DFT results

| Crystal | Symmetry | System | Functional | Result | measured |
|---|---|---|---|---|---|
| CaFeGa9 | P63/mmc | - | DFT (PBE) | unit-cell parameter a 7.583 Å; length of lattice vector c 8.021 Å | - |
| Pt2Sn | P63/mmc | at 10 GPa | DFT (PBEsol) | unit-cell parameter a 4.479 Å; length of lattice vector c 5.559 Å; density 17.50 g/cc; mean distance to the closest neighbouring atom 2.650 Å; d_avg (Pt site to first-shell neighbours) 2.869 Å | - |
| ZnCo3C | Pm-3m | spins ferromagnetic | DFT (PBEsol) | unit-cell parameter a 3.696 Å; density 8.362 g/cc; mean distance to the closest neighbouring atom 2.001 Å | - |
| Ta₂WMoSe₈ | P3m1 | biaxially strained by -1.5% in the (0001) plane | PBE+D3(BJ) | unit-cell parameter a 3.303 Å; length of lattice vector c 25.50 Å; density 8.778 g/cc; mean distance to the closest neighbouring atom 2.554 Å; d_min(Ta–first shell) 2.572 Å; d_max from Ta to its first coordination shell 2.572 Å | - |
| Hf2NbN3 | P-3m1 | - | DFT (PBEsol) | unit-cell parameter a 3.155 Å; length of lattice vector c 7.691 Å; density 12.32 g/cc; mean distance to the closest neighbouring atom 2.213 Å; d_min(Nb–first shell) 2.230 Å; d_max from Nb to its first coordination shell 2.230 Å | - |
| Ga₃PAs₂ | Pmm2 | - | DFT (PBEsol) | unit-cell parameter a 3.952 Å; b lattice parameter 11.86 Å; length of lattice vector c 5.573 Å; density 4.960 g/cc; mean distance to the closest neighbouring atom 2.398 Å; d_min(P–first shell) 2.366 Å | - |
| CuCo2InO4 | C2/m | - | DFT (PBEsol) | unit-cell parameter a 12.36 Å; b lattice parameter 2.843 Å; length of lattice vector c 4.878 Å; density 7.031 g/cc; mean distance to the closest neighbouring atom 1.941 Å; conventional-cell β 96.98 deg | - |
| CSi₃ | R3m | biaxially strained by +2.4% in the (0001) plane | DFT (PBE) | unit-cell parameter a 3.487 Å; length of lattice vector c 17.55 Å; density 2.595 g/cc; mean distance to the closest neighbouring atom 2.049 Å; d_min(Si–first shell) 1.925 Å; d_max from Si to its first coordination shell 2.353 Å | - |
| LaAu₃SiAl | P2/m | under uniaxial strain of -1.5% in the [100] direction | DFT (PBE) | unit-cell parameter a 5.322 Å; b lattice parameter 4.486 Å; length of lattice vector c 5.631 Å; density 10.89 g/cc; mean distance to the closest neighbouring atom 2.784 Å; d_min(La–first shell) 3.197 Å | - |
| SrHfTa₂O₈ | Cm | biaxially strained by +0.75% in the (001) plane | DFT (PBEsol) | unit-cell parameter a 15.19 Å; b lattice parameter 3.894 Å; length of lattice vector c 5.609 Å; density 7.629 g/cc; mean distance to the closest neighbouring atom 1.976 Å; d_min(O–first shell) 1.832 Å | - |
| Hf3Ni2Si3 | Cmcm | - | DFT (PBEsol) | unit-cell parameter a 3.812 Å; b lattice parameter 9.734 Å; length of lattice vector c 12.81 Å; density 10.30 g/cc; mean distance to the closest neighbouring atom 2.433 Å; d_min(Hf–first shell) 2.686 Å | a = 3.831, b = 9.862, c = 13.003 Å (diffraction, on the paper's own axes), density = 9.97 g/cm³ (orthorhombic, X-ray density, X-ray diffraction) |
| SrLaZnNbO₆ | F4̄3m | - | DFT (PBE) | unit-cell parameter a 8.060 Å; density 6.100 g/cc; mean distance to the closest neighbouring atom 2.156 Å | - |
| CaZn₃O₄ | Fmm2 | ordered I4̄ structure | r2SCAN meta-GGA | unit-cell parameter a 6.777 Å; b lattice parameter 6.781 Å; length of lattice vector c 9.090 Å; density 4.774 g/cc; mean distance to the closest neighbouring atom 2.010 Å | - |
| HfZr2GeO8 | I-4 | +0.5% biaxial strain in the (001) plane | DFT (PBEsol) | unit-cell parameter a 5.017 Å; length of lattice vector c 10.38 Å; density 7.140 g/cc; mean distance to the closest neighbouring atom 1.947 Å; d_min(Zr–first shell) 2.045 Å; d_max from Zr to its first coordination shell 2.235 Å | - |
| TiNbSi₄ | Pmma | biaxially strained by -3% in the (001) plane | r2SCAN meta-GGA | unit-cell parameter a 3.466 Å; b lattice parameter 3.425 Å; length of lattice vector c 14.15 Å; density 5.003 g/cc; mean distance to the closest neighbouring atom 2.446 Å; d_min(Si–first shell) 2.347 Å | - |
| Bh CoPt | P6̄m2 | at a pressure of 4 GPa | DFT (PBEsol) | unit-cell parameter a 2.667 Å; length of lattice vector c 4.180 Å; density 16.38 g/cc; mean distance to the closest neighbouring atom 2.596 Å; d_min(Co–first shell) 2.596 Å; d_max from Co to its first coordination shell 2.667 Å | CoPt (phase not stated) at ambient pressure: density = 15.7 g/cm³ (X-ray density) |
| Mn₃GaN | Pm3̄m | non-spin-polarized | DFT (PBE) | unit-cell parameter a 3.759 Å; density 7.772 g/cc; mean distance to the closest neighbouring atom 2.035 Å | Mn3GaN (perovskite type, Pm-3m): a = 3.903 Å (powder, 293 K) |
| CdHgZnTe3 | P1 | Cm order with 71% unlike pairs | DFT (PBE) | unit-cell parameter a 4.563 Å; b lattice parameter 6.485 Å; length of lattice vector c 7.914 Å; density 6.237 g/cc; mean distance to the closest neighbouring atom 2.737 Å | - |
| ScNbO₄ | P4̄m2 | at a pressure of 20 GPa | DFT (PBE) | unit-cell parameter a 3.434 Å; length of lattice vector c 5.010 Å; density 5.673 g/cc; mean distance to the closest neighbouring atom 1.997 Å; d_min(Sc–first shell) 2.027 Å; d_max from Sc to its first coordination shell 2.027 Å | - |
| SiGeO₄ | Cmmm | - | DFT (PBEsol) | unit-cell parameter a 6.062 Å; b lattice parameter 6.129 Å; length of lattice vector c 2.785 Å; density 5.286 g/cc; mean distance to the closest neighbouring atom 1.809 Å | - |
| Mn2Co2N | Cmmm | +1% uniaxial strain along [100] | DFT (PBE) | unit-cell parameter a 5.794 Å; b lattice parameter 6.459 Å; length of lattice vector c 2.806 Å; density 7.646 g/cc; mean distance to the closest neighbouring atom 1.914 Å; d_min(N–first shell) 1.879 Å | - |
| WMoO₆ | P2₁ | - | DFT (PBEsol) | unit-cell parameter a 3.900 Å; b lattice parameter 7.601 Å; length of lattice vector c 7.427 Å; density 5.668 g/cc; mean distance to the closest neighbouring atom 1.786 Å; conventional-cell β 90.02 deg | - |
| Pt₂NiAg₂Cu₇ | Pmm2 | biaxially strained by -1% in the (001) plane | DFT-LDA | unit-cell parameter a 3.610 Å; b lattice parameter 3.649 Å; length of lattice vector c 11.22 Å; density 12.46 g/cc; mean distance to the closest neighbouring atom 2.555 Å; d_min(Pt–first shell) 2.552 Å | - |
| TaTi₃Si₄ | Pmmm | biaxially strained by +1% in the (100) plane | DFT (PBE) | unit-cell parameter a 3.561 Å; b lattice parameter 4.447 Å; length of lattice vector c 7.644 Å; density 5.992 g/cc; mean distance to the closest neighbouring atom 2.605 Å; d_min(Ti–first shell) 2.587 Å | - |